DFT-PBEsol gives trigonal YAgSe2 in P-3m1, #164 a calculated energy gap of 0.80 eV.
r²SCANh gives orthorhombic Zn2MgLi3As3 in Imm2, #44 a calculated energy gap of 1.96 eV.
DD-r²SCANH with spin-orbit coupling gives orthorhombic PtSiS in Pca2_1, #29 a calculated energy gap of 1.76 eV.
DFT-PBE predicts that orthorhombic FeGd2LaC in Pnma, #62 has a calculated energy gap of 0.00 eV.
hybrid DFT (HSE06) predicts that Ba2ScVO6 in Fm-3m has a calculated energy gap of 2.72 eV.
DFT (r2SCAN) gives BaZrF6 in Fm-3m a calculated energy gap of 7.80 eV.
hybrid DFT (HSE06) predicts that rhombohedral FeTlO2 in R32, #155 has a calculated energy gap of 3.43 eV.
When Ga2RhLi (Fm-3m) is measured, the band gap is 0 eV (a metal, no gap). DFT (r2SCAN) predicts that full-Heusler Ga2RhLi has a calculated energy gap of 0.00 eV.
DD-RSH-CAM with spin-orbit coupling predicts that trigonal AlSrGeH in P3m1, #156 has a calculated energy gap of 1.13 eV.
r²SCAN+rVV10 predicts that tetragonal ScSO4Cl in P4/nmm, #129 has a calculated energy gap of 4.55 eV.
DFT (r2SCAN) predicts that trigonal Cu5Li2S5 in P3m1, #156 (non-spin-polarized) has a calculated energy gap of 0.00 eV.
Experiment gives LiBO2 (P21/c) an optical gap of 7.56 eV (vacuum-UV transmission cutoff). hybrid DFT (HSE06) gives orthorhombic LiBO2 in Aem2, #39 a calculated energy gap of 7.38 eV.
G0W0@HSE06 with spin-orbit coupling gives orthorhombic Na2Te2O7 in Imma, #74 (start: HSE06) a calculated energy gap of 3.99 eV.
Experiment gives TiO2 (C2/m) a band gap of 3.0 eV (TiO2 (B), n-type). DFT-PBE gives TiO2(B) in C2/m, #12 a calculated energy gap of 2.76 eV.
r²SCAN+U predicts that CsFeGe2O6 in P1 has a calculated energy gap of 3.27 eV.
hybrid DFT (HSE06) predicts that CsTmZnSe3 in Cmcm (remark: 4f levels left out) has a calculated energy gap of 3.09 eV.
hybrid DFT (HSE06) gives tetragonal TiAg2Tl2S4 in I-42m, #121 a calculated energy gap of 2.60 eV.
hybrid DFT (HSE06) gives orthorhombic CuK5O2I2 in Pbam, #55 a calculated energy gap of 2.88 eV.
DFT (r2SCAN) predicts that tetragonal CuMn2NaAs2 in P4/nmm, #129 has a calculated energy gap of 0.17 eV.
hybrid DFT (HSE06) gives Cs2RbCuO2 in P42/mnm a calculated energy gap of 2.81 eV.
hybrid DFT (HSE06) gives Bi2Th3O8I2 in I4mm a calculated energy gap of 2.51 eV.
DFT (r2SCAN) gives tetragonal FeBa2P2F in P-4m2, #115 a calculated energy gap of 0.00 eV.
hybrid DFT (HSE06) predicts that hexagonal AlBaRbF6 in P6_3mc, #186 has a calculated energy gap of 10.09 eV.
r²SCAN+rVV10 gives trigonal Eu6N3Br2F in P-3m1, #164 a calculated energy gap of 0.00 eV.